HfAsSe [Immm], (001) surface by r2SCAN+D4 -> vacuum work function 4.94 eV
monoclinic bismuth orthoniobate [P2/c] by r2SCAN+rVV10 -> volume per atom 13.1 Å³/atom; vs measured: BiNbO4 (P-1): volume = 13.55 Å³/atom (diffraction)
monoclinic SrCoO2F [P21] by DFT-HSE06 -> volume per atom 12.5 Å³/atom
Al2RuVO6 [R3] by r2SCAN+U -> largest atom-resolved magnetic moment 1.51 μB, volume magnetization μ_0M 0.00 T, energy by which FM order is favored over the best competing order -31 meV per magnetic atom
monoclinic KBaMnFeVO5(PO4) [C2/m] by r2SCAN+U -> ρ_calc 3.89 g/cc, formation energy ΔE_cp relative to the most competing phases 56 meV per atom
HoCdMnScO6 [Pm] by r2SCAN+U (remark: 4f moments left out; the magnetic order is undecided) -> largest atom-resolved magnetic moment 2.64 μB, volume magnetization μ_0M 0.00 T, energy by which FM order is favored over the best competing order -0.4 meV per magnetic atom
cubic Ba3Al2Ir2O12 [Pn-3m] by DFT-r2SCAN -> volume per atom 12.5 Å³/atom
ScMoSbO6 [P-1] by DFT-r2SCAN -> calculated E_gap 2.79 eV
monoclinic trizinc diantimonide [P2/m] by the learned potential PET-MAD, at its own relaxed structure and not DFT's -> MLIP-relaxed volume 24.88 Å³/atom, MLIP formation energy (MLIP-relaxed structures) -0.035 eV atom⁻¹, formation energy with respect to competing phases, with relaxations and energies from the same ML interatomic potential 33 meV per atom; vs measured: Zn3Sb2 (phase not stated): formation enthalpy = -30.5 kJ/mol (298 K)
NaNiCoVO6 [C2] by r2SCAN+U -> total magnetic moment per atom 0.30 Bohr magnetons per atom
monoclinic Cu5ScO4 [P2/c] by DFT-r2SCAN -> volume per atom 12.4 Å³/atom
tetragonal LaRh2Pt5Al4 [I4/mmm] by DFT-r2SCAN -> shear elastic modulus 59 GPa, elastic modulus 160 GPa